First-principles data

At the optPBE-vdW level, lutetium gold arsenide (LuAu₃As₂) in C2/m, monoclinic shows a N(E) within ~0.4 eV of EF of 0.229 states/eV per atom.
According to HSE06+D3, zirconium tin telluride (ZrSnTe₄) in Cmc2₁, orthorhombic (+2.25% [010] uniaxial strain) has a mean atomic volume of 32 Å^3/atom.
At the r2SCAN level, RuIrNi₄Al₂C in P4/mmm, tetragonal (+3.6% [110] uniaxial strain) shows a unit-cell edge length a of 3.790 angstrom, a lattice constant c of 14.71 angstrom, a calculated density of 9.341 g/cm3, a nearest-neighbor distance averaged over all atoms of 2.190 angstrom, a shortest Ir nearest-neighbour distance of 1.974 angstrom and a maximum first-shell Ir–neighbour separation r_max of 1.974 angstrom.
According to HSE06+D3(BJ), C7H10O5 in P1 has a calculated smallest direct gap of 6.700 eV.
At the r²SCAN+rVV10 level, niobium lead carbide (Nb₄PbC₂) in R3̄m, rhombohedral shows a N(E) within ~0.2 eV of EF of 0.639 states/eV per atom.
At the optB88-vdW level, TlRbLa2O4 in P-6m2 shows a calculated electronic band gap of 2.3 eV.
At the MEAM (force field) level, Co3Ni4 in R3 (+3% shear strain between [1-100] and [0001]) shows a ΔE vs. the undeformed cell of 2.493 meV per atom and a shearing stress (τ) of 2.433 GPa.
According to PBEsol, BaMoSe3 in P63/mmc has a mean atomic volume of 25 Å^3/atom.
According to PBEsol, Li₅PSe in P4/mmm, tetragonal (remark: without LO-TO splitting) has a top zone-centre optical mode of 461 cm^-1.
According to r²SCAN+SOC, B2 cobalt monosilicide (+1.6% [001] uniaxial strain) (remark: doubtful: the average over energy may be far from the value at the Fermi level itself, and can even change the other way) has a N(E) within ~0.2 eV of EF of 0.496 states/eV per atom.
At the r2SCAN level, gallium tin bismuth arsenide (Ga₂Sn₄BiAs) in Aem2, orthorhombic (biaxially strained by +2.4% in the (001) plane) shows a unit-cell edge length a of 9.170 angstrom, a unit-cell parameter b of 9.118 angstrom, a lattice constant c of 12.34 angstrom, a calculated density of 5.784 g/cm3, a nearest-neighbor distance averaged over all atoms of 2.714 angstrom and a shortest Ga nearest-neighbour distance of 2.651 angstrom.
At the r²SCAN+rVV10 level, FeZn₁₂ intermetallic in Im3̄, cubic shows a magnetic moment of 0.2 Bohr magnetons per atom.
At the r²SCAN-L level, carbonyl sulfide in R3m, rhombohedral (at 4.5 gigapascals) shows a hole effective mass mh* harmonically averaged over directions of 2.880 mₑ.
At the LDA level, NbW4CrN6 in P-6m2 (spins ferromagnetic) shows a magnetic moment of 0.1 Bohr magnetons per atom.
At the r²SCAN+SOC level, Pd₆AuPt intermetallic in P4/mmm, tetragonal shows a mean atomic volume of 15 Å^3/atom.
At the rev-vdW-DF2 level, hafnium titanium telluride (HfTi₂Te₆) in P3̄1c, trigonal shows a heat of formation of -0.7 eV/atom.
According to r2SCAN, TlHBr₂ in I4/mcm, tetragonal has a hole effective mass mh* harmonically averaged over directions of 0.600 mₑ.
According to LDA, chalcopyrite CdGeP2 in I-42d (I-4 order) (remark: doubtful: it includes the strain energy of another functional's geometry) has a relative energy vs. I4̄2d ordering of 0.001 meV per atom.
According to r2SCAN, Pb₂CuInO₃S in P4/nmm, tetragonal has a CBM effective mass of 0.42 mₑ.
At the PBEsol level, lead calcium zinc sulfide (PbCaZnS₃) in Cmcm, orthorhombic shows a mean atomic volume of 22 Å^3/atom.
According to WC, CaHgZnSi2 in I-4m2 has a calculated electronic band gap of 0.0 eV.
According to PBEsol, wurtzite indium antimonide has a heat of formation of -0.1 eV/atom. In the lab, InSb (zincblende, F-43m) shows a formation enthalpy of -30.5 kJ/mol (300 K).
At the LDA level, Hf2Ru2SiGe3 in Amm2 (remark: doubtful: it includes the strain energy of another functional's geometry) shows a heat of formation of -0.5 eV/atom.
At the r2SCAN level, ZnMoO4 in Cmcm shows a calculated electronic band gap of 4.0 eV. Experiment gives ZnMoO4 (P2/c) a band gap of 3.17 eV (powder, diffuse reflectance).